Li2CdI4 (P-42m) / HSE06+BSE / refractive index at 589 nm with excitons: 2.153
Ru2IrCuAl2 (F222) / PET-OMAD-S (machine-learned potential) / shear modulus (Hill average): 64.81 GPa / Young's modulus (Hill average): 176.0 GPa / Poisson's ratio (Hill average): 0.358 / longitudinal speed of sound in a polycrystal: 5.392 km/s / transverse speed of sound in a polycrystal: 2.535 km/s / elastic Debye temperature: 352.1 K
Pt2S2SeTe (P3m1) / TM (remark: doubtful: it includes the strain energy of another functional's geometry) / energy of formation: -0.32 eV per atom
Hf3SnO8 (I-42m) / DFT-PBEsol / static permittivity: 78.1 [observed: Hf3SnO8 (alloy, Pbcn): static permittivity = 13 (dielectric measurement)]
LiAuC2 (P-6m2) / MS2 / volume: 16.1 Å³ per atom
Sc3CuO6 (P-1), +3% (010) biaxial strain, out-of-plane dimension fixed / DFT-r2SCAN (remark: doubtful) / static permittivity: 21.9
Ba2CaNbS6 (C2/m) / HSE12s / density of states within about 0.2 eV of the Fermi level: 0.682 states/eV per atom
TaTiGe (I4/mmm) / HSE12s / lowest optical phonon at the zone centre (negative if imaginary): 76.33 cm⁻¹
SrHfAu2 (P4/mmm) / DFT-r2SCAN / lowest optical phonon at the zone centre (negative if imaginary): 64.56 cm⁻¹
molybdenum diarsenide (MoAs2) (C2/m), starting from the C2 structure / DFT-r2SCAN / shortest distance from Mo to another atom: 2.578 Å
LaYMo2N6 (Amm2), -2.25% (010) biaxial strain, out-of-plane dimension fixed / DFT-r2SCAN (remark: doubtful) / static permittivity: 24.0
Ga2Al5P4Sb3 (R3m), +1.5% biaxial strain in the (11-20) plane / DFT-HSE06 / calculated smallest direct gap: 0.385 eV / energy relative to the unstrained cell: 5.107 meV/atom / mean in-plane stress, positive in tension: 2.245 GPa
Nb4Mn (I4/m) / DFT-PBEsol / volume: 16.1 Å³ per atom
Al3P2As (I-4m2), +1% isotropic strain within the (110) plane / GW (G0W0 from PBE) / calculated band gap: 2.08 eV
L12 CrPd3 (Pm-3m), +6.75% shear strain between [110] and [001] / DFT-PBEsol (remark: not the ground state) / density of states within about 0.2 eV of the Fermi level: 1.300 states/eV per atom / mean Fermi velocity: 2.547 10⁵ m/s / spin polarisation near the Fermi level: 57.23 % / largest spin moment on one atom: 2.688 μB / energy relative to the unstrained cell: 23.83 meV/atom / shear stress: 7.965 GPa
beta-CuCNS (R3m) / HSE03 / volume: 18.0 Å³ per atom [observed: CuCNS (Pbca): volume = 16.53 Å³/atom (diffraction)]
CaHgBr2 (R-3m) / evGW0@r2SCAN / calculated band gap: 5.73 eV
CsMgAgS2 (Cmme) / r2SCAN+D3(BJ)-ATM+SOC (remark: doubtful) / hole mass (harmonic mean over directions): 0.796 m_e
Ti2HfBi (P4/mmm) / DFT (LDA) / volume: 18.8 Å³ per atom
CaAg2In (P4/mmm) / GAM / elastic constant C33: 42.59 GPa / elastic constant C44: 31.22 GPa / Poisson's ratio (Hill average): 0.283 / longitudinal speed of sound in a polycrystal: 3.150 km/s / transverse speed of sound in a polycrystal: 1.732 km/s / elastic Debye temperature: 197.8 K
Hg7Se2Te5 (R3m) / DFT-r2SCAN (remark: without LO-TO splitting) / top optical phonon: 161 cm⁻¹
BaLiSn (P6_3/mmc) / DFT-HSE06 / calculated band gap: 0.00 eV
CaZn3SeTe3 (R3m), +0.8% isotropic strain within the (0001) plane / DFT-r2SCAN / volume: 30.6 Å³ per atom
MgIn2GeN4 (I-42m) / TASK / calculated smallest direct gap: 1.864 eV
rhenium nitride tetrachloride (ReNCl4) (I4) / DFT (LDA) / calculated band gap: 0.74 eV
LaPdCuZn (R3m) / HISS / volume: 20.5 Å³ per atom
TiCr5 (C2/m) / MACE-MPA-0 (machine-learned potential) / energy of formation: 0.04 eV per atom
Mg4HgSTe4 (R3m) / DFT-HSE06 / lattice constant a: 4.477 Å / lattice constant c: 54.81 Å / density: 4.400 g/cm³ / mean distance to the nearest neighbour: 2.697 Å
Si2CGe (Pmm2), uniaxially strained by -1.5% along [010] / optB86b-vdW / density of states within about 0.2 eV of the Fermi level: 0.088 states/eV per atom / uniaxial stress, positive in tension: -2.598 GPa
RhPtAl2 (Cmmm), on the lattice of RhNiAl2 / DFT-r2SCAN / lowest optical phonon at the zone centre (negative if imaginary): 117.8 cm⁻¹
KTlTeSe4 (Cm), +2.4% biaxial strain in the (001) plane / DFT-PBEsol (remark: doubtful) / static permittivity: 31.8
Ca2Rh3Pd (R-3m) / DFT-HSE06 / bulk modulus: 126 GPa